First-principles data

Task: estimate the r²SCAN result for ErNiIn (#189).
Answer: resistivity at 300 K (a) 69 μΩ cm and resistivity at 300 K (c) 26 μΩ cm

Task: estimate the PBEsol with spin–orbit coupling result for MgZn2-type ThTc₂.
Answer: resistivity at 300 K (a) 47 μΩ cm and resistivity at 300 K (c) 180 μΩ cm

Q: What does r²SCAN give for Zr₆PtSb₂ (#189)?
A: The resistivity at 300 K (a) is 130 μΩ cm and the resistivity at 300 K (c) is 21 μΩ cm.

Task: estimate the r²SCAN result for Ag₃O (#162).
Answer: resistivity at 300 K (a) 67 μΩ cm and resistivity at 300 K (c) 42 μΩ cm

Q: What does r²SCAN give for Mo₂C (#162)?
A: The resistivity at 300 K (a) is 48 μΩ cm and the resistivity at 300 K (c) is 50 μΩ cm.
In experiments on Mo2C (hexagonal, P63/mmc), the resistivity is 71 μΩ cm and the resistivity is 41 μΩ cm (single crystal, along c, approximate, annealed at 2200 C for 4 h).

Q: What does r²SCAN give for Sr2Pd2Al (Fdd2)?
A: The resistivity at 300 K (a) is 84 μΩ cm, the resistivity at 300 K (b) is 53 μΩ cm and the resistivity at 300 K (c) is 120 μΩ cm.

Task: estimate the PBEsol with spin–orbit coupling result for hexagonal Ni₃Sn.
Answer: resistivity at 300 K (a) 17 μΩ cm and resistivity at 300 K (c) 6.7 μΩ cm
Measurements on it find a resistivity of 6.5 μΩ cm (single crystal, 300 K, resistivity with current along c).

Task: estimate the r²SCAN result for InTi₃Se₆ (#148).
Answer: resistivity at 300 K (a) 89 μΩ cm and resistivity at 300 K (c) 940 μΩ cm